DFT results

At the DFT (LDA) level, Hf₂SiAsTe₂ in P4̄m2 shows a V/N of 22 Å³ per atom.
According to SevenNet-0 (machine-learned potential), Sc₈C₂O in C2/m has a V/N of 18 Å³ per atom.
According to DFT-r2SCAN, Rh₄Sc₄Y₅ in I4/m has a V/N of 23 Å³ per atom.
At the DFT-PBEsol level, Sc₄CNS₂ in P2/m shows a V/N of 14 Å³ per atom.
At the DFT-r2SCAN level, Sc3GaN4 in P-43m shows a V/N of 14 Å³ per atom.
According to DFT-r2SCAN, beta-MoSi₂ has a V/N of 13 Å³ per atom. Measurements on MoSi2 (I4/mmm) find a volume of 13.42 Å³/atom (diffraction).
According to WC, Y₄N₂STe₂ in C2/m has a V/N of 23 Å³ per atom.
According to DFT-HSE06, Tl₂Co₃O₈ in C2/m has a V/N of 11 Å³ per atom.
At the DFT-r2SCAN level, AgLiSc₂Se₄ in Ima2 shows a V/N of 22 Å³ per atom.
At the DFT-PBEsol level, CdCu₂SiS₄ in I4̄2m shows a V/N of 19 Å³ per atom. Measurements on CdCu2SiS4 (Pmn21) find a volume of 19.24 Å³/atom (diffraction).
According to TM, IrZr₆Sb₂ in P6̄2m has a V/N of 21 Å³ per atom.
According to DFT-HSE06, Sc3Hf2N4 in C2/m has a V/N of 13 Å³ per atom.
At the DFT (LDA) level, GaAl4P2As3 in R3m shows a V/N of 21 Å³ per atom.
According to HSE06+D3, MoW₂S₄Te₂ in Cm has a V/N of 20 Å³ per atom.
According to DFT-PBEsol, CdZn₃Ba₄O₄S₄ in Cm has a V/N of 22 Å³ per atom.
According to rev-vdW-DF2, Zr3SSe5 in Cm has a V/N of 25 Å³ per atom.
According to r2SCAN+D3(BJ), ZrHfI₄Cl₂ in C2 has a V/N of 35 Å³ per atom.
According to DFT-PBEsol, Sb₄In₂Se₇SCl₂ in P1 has a V/N of 24 Å³ per atom.
At the DFT-r2SCAN level, RhIr₃Cr₁₂ in Fm3̄ shows a V/N of 12 Å³ per atom.
According to DFT-PBEsol, PdPt₃Fe₄ in P1̄ has a V/N of 13 Å³ per atom.
According to rev-vdW-DF2, IrRu₂W in Cmcm has a V/N of 14 Å³ per atom.
At the PET-MAD-S 1.6 (machine-learned potential) level, Sn₄Pb₂S₄TeSe in Cm shows a V/N of 29 Å³ per atom.
At the PET-OMat-S (machine-learned potential) level, ZnAuNi₂ in Pmmn shows a V/N of 13 Å³ per atom.
According to DFT-r2SCAN, ZnNb in P4/nmm has a V/N of 17 Å³ per atom.
At the DFT-HSE06 level, Sn₄SrBaO₆ in Amm2 shows a V/N of 20 Å³ per atom.
At the BEEF-vdW level, VNbMo₂Se₈ in Pmm2 shows a V/N of 22 Å³ per atom.
At the r2SCAN+SOC level, Rb₃CsTe₂Cl₈Br₄ in P4̄m2 shows a V/N of 33 Å³ per atom.
At the OFR2 level, Y₂CaO₄ in Fd3̄m shows a V/N of 16 Å³ per atom.
According to DFT-HSE06, Ra₄TeSH₄ in Cmmm has a V/N of 27 Å³ per atom.
According to r2SCAN+D3(BJ), Y2SiI2 in R-3m has a V/N of 32 Å³ per atom.
According to DFT-r2SCAN, Cr₄VNb in F4̄3m has a V/N of 13 Å³ per atom.
According to DFT-r2SCAN, Al₆Ni₃Cu in Amm2 has a V/N of 13 Å³ per atom.